Simulation summary

## trigonal PdRb2C2 [No. 164], +1.5% biaxial strain parallel to (0001)
PBE results
lowest zone-centre optic mode frequency (negative when imaginary): 35.92 cm-1
average ε∞: 5.069
direction-averaged n(0): 2.252

## rhombohedral ZnCaO2 [No. 160]
PBEsol results
average electron effective mass: 0.26 m_e

## monoclinic TiCo2MnF10 [No. 14]
r²SCAN results
largest local spin magnetic moment μ_spin: 4.570 Bohr magnetons

## tetragonal CSi7 [No. 121]
GFN1-xTB (tight binding) results
elastic stiffness constant C33: 158.3 GPa
elastic stiffness constant C44: 71.89 GPa
Poisson's ratio νH in the Hill approximation: 0.278
HV (empirical estimate): 8.523 GPa
longitudinal sound velocity vl (polycrystalline): 8.908 km/s
transverse sound velocity vt of the polycrystalline aggregate: 4.941 km/s

## 1T-PdSe2
rVV10 results
incompressibility: 62 GPa

## Sn4S5Se3 [R3m], +1.6% biaxial strain in the (0001) plane
PBE results
remark: doubtful
hole effective mass mh* harmonically averaged over directions: 0.741 m_e

## cubic Ni [No. 225]
PW91 results
electronic density of states near the Fermi level (within about 0.2 eV): 1.674 states/eV per atom
average vF: 2.845 10⁵ m/s
spin polarisation in the vicinity of the Fermi level: -79.54 %
largest local spin magnetic moment μ_spin: 0.628 Bohr magnetons
measured: ordered moment 0.62 μB (for Ni, neutron scattering)

## monoclinic PbSi5N8 [No. 6]
HSE06@PBE results
computed minimum direct band gap: 3.026 eV